formula	space group	case	method	remark	result	measured
ordered Sn0.875Ge0.125	Cm, no. 8	-	PET-MAD-S 1.6 (machine-learned potential)	-	volume 33.9 Å^3/atom	-
Ge2SnS2Se	P3m1, no. 156	-	DFT (r2SCAN)	doubtful: it relaxed to a cell whose proportions differ from the given one's by over 8%	volume 23.8 Å^3/atom	-
BeCu2SnTe4	I-4	-	DFT (r2SCAN)	without LO-TO splitting	highest-frequency Γ mode without LO–TO splitting 420 cm⁻¹	-
Hg3ZnSTe3	R3m	-	SevenNet-0 (machine-learned potential)	-	enthalpy of formation -0.25 eV/atom	-
SnLa3O	Pm-3m, no. 221	-	AM05	without LO-TO splitting	highest-frequency Γ mode without LO–TO splitting 360 cm⁻¹	-
Hg3K6O	C2/m, no. 12	-	DFT (r2SCAN)	-	shortest Hg nearest-neighbour distance 2.852 angstrom; d_max from Hg to its first coordination shell 2.852 angstrom	-
NiPt3Mo2	P-6m2, no. 187	-	hybrid DFT (HSE06)	-	second-order elastic constant C11 312.6 GPa; second-order elastic constant C12 314.0 GPa; second-order elastic constant C13 169.2 GPa; second-order elastic constant C33 489.3 GPa; second-order elastic constant C44 87.03 GPa	-
PdPtSi2	Pmc21	on the lattice of CoPtSi2	DFT-PBEsol	-	e-ph coupling constant 0.318; electron mean free path λ (300 K) 10.52 nm	-
CuHgCdMgO4	Cm, no. 8	-	hybrid DFT (HSE06)	-	total magnetic moment per atom 0.12 μB/atom	-
Pb2SiGe2	Cm, no. 8	on the lattice of Sn2SiGe2	BLYP	-	near-Fermi-level density of states (DOS, window half-width ≈ 0.2 eV) 0.135 states/eV per atom	-
Al4GaN2P3	I-4m2, no. 119	+0.8% biaxial strain in the (001) plane	DFT (r2SCAN)	-	volume 15.9 Å^3/atom	-
AlPd2Y	P6_3/mmc, no. 194	+1.12% shear strain between [11-20] and [1-100]	DFT (r2SCAN)	-	near-Fermi-level density of states (DOS, window half-width ≈ 0.2 eV) 0.547 states/eV per atom; total energy per atom referenced to zero strain 0.243 meV atom⁻¹; shear stress 0.374 GPa	-
IrCu2Ti	Fm-3m, no. 225	-	PBEsol+SOC	-	volume 13.1 Å^3/atom	-
NiPt7	Fm-3m, no. 225	+1% biaxial strain in the (001) plane	DFT (r2SCAN)	-	near-Fermi-level density of states (DOS, window half-width ≈ 0.2 eV) 1.381 states/eV per atom; DOS spin polarization near EF -32.69 %; highest spin moment of any atom 1.143 Bohr magnetons; total energy per atom referenced to zero strain 2.463 meV atom⁻¹; average in-plane stress (tensile positive) 2.590 GPa	-
NiCu3	Pm-3m	-	DFT (r2SCAN)	-	volume 11.1 Å^3/atom	-
VLuO4	P2/c, no. 13	-	PET-OMAD-S (machine-learned potential)	-	volume 10.9 Å^3/atom	VLuO4 (I41/amd): volume 12.80 Å³/atom (298 K, diffraction)